Fe3Al2Si3O12 garnet | DFT-PBEsol | V/N 9 Å³ per atom [measured: volume = 9.51 Å³/atom (diffraction)]
ZnIn2Te4 in I-4, tetragonal | PBE0 | V/N 34 Å³ per atom
K3B6O10Cl in R3m, rhombohedral | DFT (LDA) | V/N 12 Å³ per atom [measured: volume = 12.91 Å³/atom (293 K, diffraction)]
SmNbO4 in C2/c | r2SCAN+D4 | V/N 13 Å³ per atom